Simulation summary

Compound & Space group & System & expt. & Method & Volume [Å³/atom] \\
\hline
Hf$_2$SnGeO$_8$ & No. 71 & - & - & GGA-PBEsol & 12 \\
FeRhPdNi & No. 47 & - & - & GGA-PBE & 13 \\
Ga$_5$Al$_3$P$_4$As$_4$ & No. 160 & -1% (10$\bar{1}$0) biaxial strain & - & GGA-PBEsol & 21 \\
MnAgAl$_2$ & No. 123 & - & - & GGA-PBE & 15 \\
BaCaZr$_2$O$_6$ & No. 65 & - & - & GGA-PBE & 14 \\
PtPdSi$_2$ & No. 31 & +2% (010) biaxial strain & - & r2SCAN meta-GGA & 15 \\
SrBaZr$_2$O$_6$ & No. 123 & - & - & rigid-ion Morse (force field) & 15 \\
Y$_2$MnAlO$_6$ & No. 123 & - & - & DFT-LDA & 10 \\
Ba4BiSb & I4mm & -0.8% biaxial strain in the (001) plane & - & GGA-PBE & 45 \\
rhombohedral Sb & - & - & volume = 29.96 Å³/atom (4 K, diffraction) & PBE+D3(BJ) & 30 \\
LiSbSe$_2$ & No. 141 & -0.75% (100) biaxial strain & - & GGA-PBE & 24 \\
rock-salt RbBr & - & at a pressure of 2 GPa & RbBr (Fm-3m) at ambient pressure: volume = 40.65 Å³/atom (diffraction) & r2SCAN meta-GGA & 37 \\